DFT results

compound  space group  theory  remark  result  experiment
MoPtS4  #187  PBEsol  doubtful: it includes the strain energy of another functional's geometry  energy of formation -0.42 eV per atom  -
ScLaO3  R32  HSE06  -  calculated smallest direct gap 5.675 eV  ScLaO3 (Pnma): band gap = 6.0 eV (onset of optical conductivity)